crystal & space group & system & method & remark & highest Γ-point phonon frequency [cm^-1] & measured \\
\hline
zinc-blende GaAs & F-43m & +2% uniaxial strain along [111], other dimensions held & PBEsol & without LO-TO splitting & 259 & unstrained GaAs (F-43m): highest zone-centre phonon 268.2 cm⁻¹ (far-infrared ellipsometry) \\
TiPtSi & F222 & - & SevenNet-l3i5 (machine-learned potential) & without LO-TO splitting & 311 & - \\